Volume, by material and method

Ba5Sm8Mn4O21 (I4/m): calculated: r2SCAN+U 15.31 Å³/atom | measured: 15.24 Å³/atom (diffraction)
C8H8HgN4S2 (Fdd2): calculated: r2SCAN+rVV10 11.94 Å³/atom | measured: 12.40 Å³/atom (100 K, diffraction)
LiMoS2 (P-1): calculated: r2SCAN 15.41 Å³/atom; r2SCANh 15.3 Å³/atom; r2SCAN+rVV10 15.23 Å³/atom | measured: 15.02 Å³/atom (diffraction)
RbCu2VS4 (Ama2): calculated: r2SCAN 22.95 Å³/atom; PBE 23.93 Å³/atom; PBEsol 22.05 Å³/atom; HSE06 23.82 Å³/atom; PBE0 23.76 Å³/atom | measured: 22.71 Å³/atom (293 K, diffraction)